| compound | space group | case | theory | remark | result | expt. |
|---|---|---|---|---|---|---|
| Cu4CoNiSn2 | Amm2 | 1 + 1 superlattice | PBE | - | atomic volume 14 Å³ per atom | - |
| InPN2 | - | freestanding sheet, two layers, turned 180°, N over a hollow | LDA | - | electronic density of states near the Fermi level (within about 0.2 eV) 0.234 states/eV per atom; interlayer binding energy Eb of the two sheets 0.143 J m-2 | - |
| MoTiS4 | P-6m2 | - | PBE | doubtful | electronic density of states near the Fermi level (within about 0.4 eV) 0.215 states/eV per atom | - |
| Fe2Al | Fd-3m | - | LDA (VWN) | - | electronic density of states near the Fermi level (within about 0.4 eV) 1.070 states/eV per atom; spin polarization near EF 12.37 %; largest single-site spin moment (m_max) 1.376 μB | - |
| ordered Zn0.5Cd0.5CO3 | R32 | 2 + 2 superlattice | PBEsol | - | mass per unit volume 4.774 g/cm³; average nearest-neighbor distance ⟨dNN⟩ 1.470 Å; unit-cell parameter a 4.790 Å; lattice parameter c 31.27 Å; average distance between Cd and its 6 nearest neighbours 2.289 Å; average distance between Zn and its 6 nearest neighbours 2.113 Å | - |
| ordered Ba0.5Sr0.5Zr0.5Ti0.5O3 | Pm | 1 + 1 superlattice | r2SCAN | - | atomic volume 14 Å³ per atom | - |
| WS2 (tungsten disulfide) | - | freestanding sheet, two layers, turned 180°, S over W | LAK | - | calculated band gap Eg 1.6 eV | - |
| bcc iron | - | - | MACE-MPA-0 (machine-learned potential) | - | atomic volume 12 Å³ per atom | volume = 11.64 Å³/atom (10 K, diffraction) |
| Ga6As4BiSb | Pmn21 | 2 + 2 superlattice | PBEsol | - | formation enthalpy -0.2 eV atom⁻¹ | - |
| SnCsClIBr | Pmmm | 1 + 1 superlattice | AM05 | - | atomic volume 40 Å³ per atom | - |
| Zn3Hg2CdSe3S3 | Cm | 2 + 2 superlattice | r2SCAN | - | mass per unit volume 5.960 g/cm³; average nearest-neighbor distance ⟨dNN⟩ 2.445 Å; unit-cell parameter a 7.049 Å; b lattice parameter 12.21 Å; lattice parameter c 13.70 Å; β (conventional cell) 99.88 degrees | - |
| PdCuNi2Co2 | P3m1 | 1 + 1 superlattice | EAM (force field) | - | bulk modulus K 155 GPa | - |
| ordered In0.5Al0.25Ga0.25Sb0.5As0.5 | Pc | 2 + 2 superlattice | PBEsol | - | formation enthalpy -0.2 eV atom⁻¹ | - |
| ordered InP0.5As0.5 | P-4m2 | - | PBEsol+D3(BJ) | - | elastic constant C44 38.81 GPa; Hill-averaged Poisson ratio 0.302; theoretical Vickers hardness (Hv, empirical model) 4.407 GPa; vL (polycrystal) 4.422 km s⁻¹; polycrystalline shear wave velocity 2.357 km s⁻¹; elastic Debye temperature θD 262.9 K | - |
| ordered Hf0.5Zr0.5Co2 | F-43m | 1 + 1 superlattice | PET-OMat-S (machine-learned potential) | - | formation enthalpy -0.3 eV atom⁻¹ | - |
| SiTe2 (silicon ditelluride) | - | freestanding sheet, two layers, parallel, Te over a deeper Te | PBEsol | - | electronic density of states near the Fermi level (within about 0.2 eV) 0.473 states/eV per atom | - |
| MoTaZr | Cmme | 2 + 2 superlattice | PBE | - | electronic density of states near the Fermi level (within about 0.4 eV) 1.121 states/eV per atom | - |
| PtNiFe2 | Pmmm | - | EAM (force field) | - | atomic volume 12 Å³ per atom | - |
| WSeS (tungsten sulfoselenide) | P-6m2 | 4 + 4 superlattice | MACE-MPA-0+D3(BJ) (machine-learned potential) | - | atomic volume 19 Å³ per atom | - |
| Bi2MnTe4 | - | freestanding sheet, two layers, parallel, Te over a deeper Te | PBE+D3(BJ) | - | magnetization M 0.7 Bohr magnetons per atom | - |
| PbSnCSi | Pm | 2 + 2 superlattice | PET-OMAD-S (machine-learned potential) | - | G_Hill 31.62 GPa; aggregate Young's modulus Y (VRH) 82.55 GPa; Hill-averaged Poisson ratio 0.305; vL (polycrystal) 4.063 km s⁻¹; polycrystalline shear wave velocity 2.151 km s⁻¹; elastic Debye temperature θD 254.6 K | - |
| MnFe6Co | Amm2 | - | PBEsol | - | formation enthalpy 0.0 eV atom⁻¹ | - |
| Nb3Au | Pm-3n | - | LDA | - | atomic volume 17 Å³ per atom | volume = 17.66 Å³/atom (diffraction) |
| PdRuCo8 | P2/m | 1 + 1 superlattice | PBEsol | - | mass per unit volume 10.04 g/cm³; average nearest-neighbor distance ⟨dNN⟩ 2.434 Å; unit-cell parameter a 6.157 Å; b lattice parameter 2.530 Å; lattice parameter c 7.466 Å; β (conventional cell) 105.2 degrees | - |
| MoGeSi | Cmcm | - | PBE | doubtful: it includes the strain energy of another functional's geometry | formation enthalpy -0.3 eV atom⁻¹ | - |
| ZnHgHf2O6 | R32 | 1 + 1 superlattice | MACE-MPA-0 (machine-learned potential) | - | G_Hill 75.57 GPa; aggregate Young's modulus Y (VRH) 198.0 GPa; highest phonon frequency at q = 0 for the cell used in the calculation 725.5 cm-1; Hill-averaged Poisson ratio 0.310; vL (polycrystal) 5.405 km s⁻¹; polycrystalline shear wave velocity 2.836 km s⁻¹ | - |
| hcp nickel | P63/mmc | - | PBEsol | - | atomic volume 10 Å³ per atom | Ni (Fm-3m): volume = 10.94 Å³/atom (293 K, diffraction) |
| Ni2FeMn | I4/mmm | - | MEAM (force field) | doubtful: it relaxed to a cell whose proportions differ from the given one's by over 8% | G_Hill 63.99 GPa; aggregate Young's modulus Y (VRH) 171.3 GPa; highest phonon frequency at q = 0 for the cell used in the calculation 267.8 cm-1; Hill-averaged Poisson ratio 0.338; vL (polycrystal) 5.657 km s⁻¹; polycrystalline shear wave velocity 2.797 km s⁻¹ | - |
| YTaGe2 | Pmc21 | - | r2SCAN | - | calculated band gap Eg 0.0 eV | - |
| Cu3Au-type PtNi3 | - | - | SCAN | - | electronic density of states near the Fermi level (within about 0.4 eV) 1.113 states/eV per atom; spin polarization near EF -70.63 %; largest single-site spin moment (m_max) 0.923 μB | - |
| Ti2MoWSe2S2 | P3m1 | 1 + 1 superlattice | r2SCAN | - | atomic volume 16 Å³ per atom | - |
| ScSbSe2Te | - | sheet, two layers, parallel, Te over Sb | r2SCAN | doubtful: the smearing may have much effect on the result | electron affinity (EA) 3.8 eV | - |